Calculated properties

According to HSE (33% exact exchange) defect energies in mass action, Zn-doped AlSb (10^20.62 cm⁻³) grown at 700 °C with an anion share of 0.75 has a log10 hole carrier concentration (cm-3) of 20.27 and a thermodynamic supersaturation of 0.160 eV.
According to r²SCAN+U ΔSCF, scaled to measurement, strontium thioaluminate (space group Cccm) has an absorption energy E_abs of the lowest Eu²⁺ 4f→5d transition of 2.82 eV and a Eu²⁺ 5d–4f emission energy of 2.68 eV.
According to GGA-PBE, zinc blende mercury selenide (space group F-43m) has an E_f of -0.2 eV atom⁻¹. Measurements on HgSe (F-43m) find a formation enthalpy of -58.6 kJ/mol, or -0.304 eV/atom (sphalerite).
According to r²SCAN+rVV10, Mo2CsAs2 (space group I4/mmm) (no spin) has a V/N of 24 Å³ per atom.
According to r²SCAN, IrOsLu2 (space group Fm-3m) has an E_f of -0.6 eV atom⁻¹.
At the a hybrid's calculation of manganese's light (HSE06 ΔSCF on r²SCAN+U's structure, scaled to measurement) level, magnesium tetrachloroaluminate (space group C2/c) shows a Mn²⁺ emission energy of 2.04 eV.
According to r²SCAN, the (021) surface plane of Ag3CuNiBa5 (space group Cmc21) (no spin) has a surface energy of 0.4 J m⁻².
According to r²SCAN, against HSE06's band edges, Tl on Pb's site in Pb3Ta2Nb2O13 (space group Pmma) has a donor level below the CBM of 2.49 eV, an energy of the defect's acceptor level (E_VBM = 0) of 1.12 eV and a min(E_T − E_V, E_C − E_T) for the deepest defect level of 1.12 eV.
According to r²SCAN+rVV10, the (21-30) surface of wurtzite AlN (space group P63mc) has a surface energy of 2.7 J m⁻².
According to r²SCAN+rVV10, the (10-11) surface plane of Cd2BaP2 (space group P-3m1) has a surface energy of 0.6 J m⁻².
According to r²SCAN+rVV10, the (01-11) surface plane of Mg2BaSb2 (space group P-3m1) has a VBM depth below vacuum of 3.9 eV.
At the VASP (LDA) level, In knocked out of AlAs at +2.3% strain shows a minimum kinetic energy an atom needs to be displaced from its lattice site of 9.99 eV, a Frenkel pair formation energy of 5.23 eV, an E_a (return) of 0.303 eV and a relaxation volume of the pair of -1.27 Å^3.